DFT results

r2SCAN run on rutile ruthenia, (001) biaxial strain, ε = -3% finished: cell parameter a = 4.349 Å, c-axis length = 3.179 Å, density = 7.349 g cm⁻³, average nearest-neighbor distance ⟨dNN⟩ = 1.897 Å, smallest first-neighbour distance of oxygen = 1.897 Å, d_max from O to its first coordination shell = 1.979 Å; vs measured: unstrained RuO2 (P42/mnm): a = 4.497, c = 3.105 Å (powder); unstrained RuO2 (tetragonal, P42/mnm): density = 7.05 g/cm³ (298 K)
r2SCAN run on tetragonal Y3ZrRh4 (P4/mmm), (001) biaxial strain, ε = -1% finished: cell parameter a = 3.316 Å, c-axis length = 13.97 Å, density = 8.316 g cm⁻³, average nearest-neighbor distance ⟨dNN⟩ = 2.876 Å, smallest first-neighbour distance of yttrium = 2.915 Å, d_max from Y to its first coordination shell = 3.521 Å
PBEsol run on Ti2Co4CuRh (P4/mmm), at 7.5 GPa finished: cell parameter a = 3.604 Å, c-axis length = 13.92 Å, density = 9.147 g cm⁻³, average nearest-neighbor distance ⟨dNN⟩ = 2.486 Å, smallest first-neighbour distance of copper = 2.460 Å, d_max from Cu to its first coordination shell = 2.549 Å
r2SCAN run on orthorhombic IrCu2Al4 (Cmmm), 6 GPa finished: cell parameter a = 6.009 Å, b-axis lattice constant = 8.004 Å, c-axis length = 4.019 Å, density = 7.340 g cm⁻³, average nearest-neighbor distance ⟨dNN⟩ = 2.497 Å, smallest first-neighbour distance of copper = 2.492 Å
HSE06 run on orthorhombic Cu2ZnSnS4 (copper zinc tin sulphide) (Pmn21) finished: cell parameter a = 7.652 Å, b-axis lattice constant = 6.668 Å, c-axis length = 6.334 Å, density = 4.515 g cm⁻³, average nearest-neighbor distance ⟨dNN⟩ = 2.338 Å; vs measured: Cu2ZnSnS4 (kesterite, I-4): density = 4.564 g/cm³ (300 K, X-ray)
r2SCAN run on orthorhombic CoNi3Si8 (Cmmm) finished: cell parameter a = 7.557 Å, b-axis lattice constant = 10.70 Å, c-axis length = 3.782 Å, density = 4.992 g cm⁻³, average nearest-neighbor distance ⟨dNN⟩ = 2.298 Å, smallest first-neighbour distance of cobalt = 2.285 Å
HSE06 run on rhombohedral RbPbCl3 (rubidium lead trichloride) (R-3) finished: cell parameter a = 7.759 Å, c-axis length = 21.42 Å, density = 3.561 g cm⁻³, average nearest-neighbor distance ⟨dNN⟩ = 2.926 Å
PBEsol run on Fe3NiSi4 (R3), at 2.5 GPa finished: cell parameter a = 6.206 Å, c-axis length = 7.686 Å, density = 6.579 g cm⁻³, average nearest-neighbor distance ⟨dNN⟩ = 2.273 Å, smallest first-neighbour distance of iron = 2.260 Å, d_max from Fe to its first coordination shell = 2.729 Å